Calculated properties

Compound; Symmetry; Case; Theory; Remark; top zone-centre optical mode [cm⁻¹]; expt.
Cu3Au-type HfIr3; -; at 2 GPa; PBEsol; without LO-TO splitting; 184; -
Cs2SrMnI2Br4; I4/mmm; -; HSE06; without LO-TO splitting; 158; -
ZnO; P42/mmc; -; LDA+U; without LO-TO splitting; 645; ZnO (P63mc): highest zone-centre phonon 552 cm⁻¹ (the silent B1 mode, at 10 K, by inelastic neutron scattering, on a single crystal)
PtRh2Cd; Cmmm, no. 65; -; HSE03; without LO-TO splitting; 239; -
CaH4Se2Br2; C2/m; -; B3LYP; without LO-TO splitting; 2399; -
Hf2V3Pt; R-3m; -1.5% uniaxial strain along [0001]; PBEsol; without LO-TO splitting; 343; -
Er3InN; Pm-3m, no. 221; -; MACE-MPA-0 (machine-learned potential); without LO-TO splitting; 297; -
CsPbIrH6; P3m1; -; r2SCAN; without LO-TO splitting; 2068; -
AgCuSb2; Amm2; -; PET-OMat-S (machine-learned potential); without LO-TO splitting; 168; -
YMg2SbO6; R3; on the lattice of YCd2SbO6; PBEsol; without LO-TO splitting; 603; -
InAl5PAs5; Pmm2, no. 25; at 4 GPa; PBEsol; without LO-TO splitting; 437; -
Ni4InGe3; Im-3m, no. 229; -; r2SCAN; without LO-TO splitting; 242; -